Computed values

| Crystal | Space group | Case | Theory | Remark | Result | experimental value |
|---|---|---|---|---|---|---|
| fluorite-type TbO2 | - | 4f electrons not frozen in the core | PBE0 | - | m_spin(Tb) 6.61 μB | ordered moment = 6.25 μB (for Tb) |
| GaHfNi2 | #225 | - | r2SCAN | - | volume 13.7 Å^3/atom | volume = 13.81 Å³/atom (diffraction) |
| spinel CdCr2S4 | Fd-3m | - | LAK | - | volume 20.2 Å^3/atom | volume = 19.05 Å³/atom (diffraction) |
| zero-dimensional perovskite PbCs4Br6 | - | - | B3LYP | - | maximum phonon frequency at Γ with the non-analytical term correction 117 cm⁻¹ | - |
| H4B2O4 | P21/c | on the r2SCAN+rVV10 structure | diffusion Monte Carlo | - | cohesion energy 4.72 eV/atom | - |
| cubic Laves phase Al2Gd | - | - | r2SCAN+D4 | - | volume 20.2 Å^3/atom | - |
| TiFe | Pm-3m | - | r2SCAN0 | - | net spin moment 0.25 μ_B/atom | - |
| Ga3Pr3Ge2O10S3 | #190 | r²SCAN-relaxed geometry | PBE0 | 4f levels left out | calculated bandgap 5.27 eV | - |
| monoclinic double perovskite NbYSr2O6 | - | - | HSE06+D3 | - | high-frequency relative permittivity 4.01 | - |
| CsCl-type CsI | #221 | - | optB86b-vdW | - | unit cell dimension a 4.527 Å | a = 4.566 Å (single crystal) |
| Co3YB2 | #191 | - | BEEF-vdW | - | volume 11.0 Å^3/atom | volume = 11.18 Å³/atom (diffraction) |
| Na2B8O13 | P21/c | - | PBE | - | volume 11.2 Å^3/atom | volume = 10.47 Å³/atom (diffraction) |
| PrNi5 | P6/mmm | - | revPBE+D3 | - | ΔHf -0.21 eV/atom | formation enthalpy = -161 kJ/mol, or -0.278 eV/atom (298 K, aluminium solution calorimetry) |
| β-CdTeO3 | - | - | HSE06+D3 | - | calculated bandgap 3.83 eV | CdTeO3 (phase not stated): band gap = 3.9 eV (direct) |
| PtCe | #63 | - | HSE06+D3 | - | m_spin(Ce) 0.99 μB | - |
| NiBaF4 | #36 | - | r2SCAN0 | - | unit cell dimension a 4.141 Å; unit cell dimension b 14.427 Å; c 5.781 Å | a = 4.14 Å (on the paper's own axes) |
| ferroelectric NaNO2 | - | - | r2SCAN0 | the highest of several in any direction | Γ-point LO phonon wavenumber 1505 cm⁻¹ | - |
| B6O | R-3m | - | r2SCANh | - | unit cell dimension a 5.363 Å; c 12.261 Å | a = 5.374, c = 12.331 Å (diffraction) |
| Bi4Pb7Se13 | #12 | - | OFR2 | - | ΔHf -0.52 eV/atom | - |
| pyrope garnet Al2Mg3Si3O12 | - | - | optB86b-vdW | - | c33 285 GPa; c44 87.5 GPa; c66 87.5 GPa | C44 = 91.6 GPa (garnet, Brillouin scattering) |
| rock-salt CrN | #225 | - | r2SCAN+D3 | without LO-TO splitting | top zone-centre optical mode 394 cm⁻¹ | CrN (Fm-3m): highest zone-centre phonon = 403 cm⁻¹ (film, 300 K, far-infrared ellipsometry) |
| KV2O4(IO3)3 | Ima2 | - | MS2 | - | volume 14.9 Å^3/atom | volume = 15.30 Å³/atom (293 K, diffraction) |
| B20 CoSi | - | - | r2SCAN0 | - | volume 10.8 Å^3/atom | - |
| defect chalcopyrite HgGa2S4 | I-4 | - | vdW-DF-cx | - | volume 22.2 Å^3/atom | volume = 22.21 Å³/atom (diffraction) |
| Dy2O3 | #206 | - | HSE06+D3 | 4f levels left out | calculated bandgap 5.59 eV | band gap = 4.9 eV (optical edge) |
| CaWO4 | I41/a | - | r2SCAN | - | volume 13.0 Å^3/atom | volume = 13.04 Å³/atom (298 K, diffraction) |
| rock-salt BaS | - | - | revPBE+D3 | - | high-frequency relative permittivity 4.73 | electronic permittivity = 4.5 (rock-salt) |
| CoLuC2 | #38 | - | BLYP | - | unit cell dimension a 3.523 Å; unit cell dimension b 4.506 Å; c 6.034 Å | a = 3.421, b = 4.488, c = 5.989 Å (295 K, powder X-ray diffraction, on the paper's own axes) |
| rock-salt MgS | Fm-3m | - | LAK | - | unit cell dimension a 5.208 Å | a = 5.2 Å (298 K, X-ray powder diffraction) |
| rhombohedral CrBr3 | - | - | vdW-DF3-opt2 | - | net spin moment 0.75 μ_B/atom | saturation moment per atom = 0.75 μB (layered rhombohedral, magnetization) |
| Ti2Sm2O5S2 | #139 | - | rev-vdW-DF2 | - | volume 15.3 Å^3/atom | volume = 15.22 Å³/atom (diffraction) |
| BaHgS2 | Pmc21 | - | revPBE+D3 | - | calculated bandgap 1.24 eV | - |